Simulation summary

[PBEsol] YLaRb2O4 (P2/m, no. 10): volume = 18.0 Å³/atom
[PBEsol] AuAgAl2O4 (P-6m2, no. 187): elastic constant C13 = 90.11 GPa, elastic constant C33 = 502.7 GPa, elastic constant C44 = 25.22 GPa, Poisson's ratio (Hill average) = 0.333
[PBEsol] NbHf3N (Pm-3m, no. 221): bulk modulus = 176 GPa
[LDA] NiAs-type vanadium monosulfide: calculated band gap = 0.00 eV
[PBEsol] Co6SiSb (P4/mmm, no. 123), -2.25% strain along [001], no Poisson relaxation: magnetic moment = 0.18 μB/atom
[PBE0] Hg2PbSeTe2 (P3m1, no. 156): calculated smallest direct gap = 1.188 eV
[PBEsol] FeIr3 (Cmcm, no. 63), (001) plane strained biaxially by +1%: lattice constant a = 5.433 Å, lattice constant b = 9.390 Å, lattice constant c = 4.242 Å, density = 19.41 g/cm³, mean distance to the nearest neighbour = 2.617 Å, shortest distance from Ir to its first shell of neighbours = 2.616 Å [measured: unstrained FeIr3 (chengdeite, Pm-3m): density 19.3 g/cm³ (X-ray density)]
[r²SCAN] Pb3BaS4 (P4/mmm, no. 123): volume = 28.4 Å³/atom
[LAK] Li2Ti7Nb6O30 (P3), -4.5% uniaxial strain along [1-100]: calculated smallest direct gap = 3.105 eV
[PBEsol] Na3TeF (Pm-3m), +0.5% biaxial strain in the (001) plane: energy relative to the unstrained cell = 0.113 meV/atom, mean in-plane stress, positive in tension = 0.336 GPa
[HSE06] Cu2SiSe3 (P21/c), +1.5% biaxial strain in the (001) plane: calculated smallest direct gap = 2.037 eV
[PBEsol] Zr2Pt3 (Immm), on the lattice of Nb2Pt3: density of states within about 0.2 eV of the Fermi level = 0.729 states/eV per atom
[PET-OMat-S (machine-learned potential)] IrAgCo4 (P4/mmm, no. 123): elastic constant C44 = 102.6 GPa, Poisson's ratio (Hill average) = 0.280, longitudinal speed of sound in a polycrystal = 4.780 km/s, transverse speed of sound in a polycrystal = 2.642 km/s, elastic Debye temperature = 375.6 K
[PBEsol] In3NAs2 (Imm2, no. 44): volume = 23.2 Å³/atom
[LDA+SOC] Al8Pt2Rh3Ir3 (C2/m, no. 12): density of states within about 0.4 eV of the Fermi level = 0.284 states/eV per atom
[HSE06] Na2SiSe3 (Cmc21, no. 36): volume = 27.9 Å³/atom
[HSE06] NiSr2TeO6 (I4/m, no. 87) (remark: not the ground state): largest spin moment on one atom = 1.750 μB
[PET-OMat-S (machine-learned potential)] AlCoRuNb (F-43m, no. 216): volume = 14.2 Å³/atom
[HSE06] Ba2VO4 (I4/mmm): shear modulus (Hill average) = 53.08 GPa, Young's modulus (Hill average) = 135.1 GPa, elastic constant C11 = 193.3 GPa, elastic constant C12 = 60.19 GPa, elastic constant C13 = 58.89 GPa, elastic constant C33 = 152.6 GPa
[r²SCAN] LiAlSe2 (I-42d): hole mass (harmonic mean over directions) = 0.600 m_e
[MACE-MPA-0 (machine-learned potential)] Al4CoGd2Si2 (I4/mmm, no. 139): lowest optical phonon at the zone centre (negative if imaginary) = 81.01 cm⁻¹
[PBEsol] Cu2Ag3Ir2 (C2/m, no. 12): density = 13.69 g/cm³, mean distance to the nearest neighbour = 2.597 Å, lattice constant a = 8.635 Å, lattice constant b = 3.924 Å, lattice constant c = 6.028 Å, β of the conventional cell = 97.30 °
[r²SCAN] Gd3SbO3 (C2/m, no. 12), at 5 gigapascals (remark: not the ground state): magnetic moment = 3.00 μB/atom
[LDA] In8Co (P-62m, no. 189), (0001) plane strained biaxially by +1.5%: density of states within about 0.2 eV of the Fermi level = 0.464 states/eV per atom
[HSE06+D3(BJ)] C6H10N22O4 (P-1, no. 2), at 1.5 gigapascals: volume = 9.2 Å³/atom [measured: C6H10N22O4 (P-1) at ambient pressure: volume 10.11 Å³/atom (173 K, diffraction)]
[SCAN+rVV10] Ag2SiTe3 (Imm2, no. 44): volume = 29.5 Å³/atom
[HSE06] Fe2SrSe6 (P-31m, no. 162) (remark: doubtful: the cell's symmetry or starting geometry may have kept it from a lower structure): density of states within about 0.2 eV of the Fermi level = 0.204 states/eV per atom, spin polarisation near the Fermi level = -32.50 %, largest spin moment on one atom = 2.642 μB
[r²SCAN] IrCa2O4 (Cmce, no. 64), at 8 gigapascals: volume = 12.2 Å³/atom [measured: IrCa2O4 (P-62m) at ambient pressure: volume 11.70 Å³/atom (diffraction)]
[TASK] V2ZrBaO8 (P-3m1, no. 164): onset of strong absorption (10 per μm) = 4.302 eV, reflectance at 589 nm = 10.91 %, refractive index at 589 nm = 1.987, extinction coefficient at 589 nm = 0.000, refractive index at 193 nm = 1.765, extinction coefficient at 193 nm = 1.140
[PBEsol] Cu4RhSc5 (P4/mmm, no. 123): density of states within about 0.2 eV of the Fermi level = 0.651 states/eV per atom
[vdW-DF2] Ta3Hf2Mo3C8 (P2/m, no. 10) (remark: doubtful: it includes the strain energy of another functional's geometry): formation energy = -0.38 eV/atom
[r²SCAN] NiPt2Pd3Fe2 (Amm2, no. 38), ε_[010] = -4.5%, uniaxial: magnetic moment = 1.04 μB/atom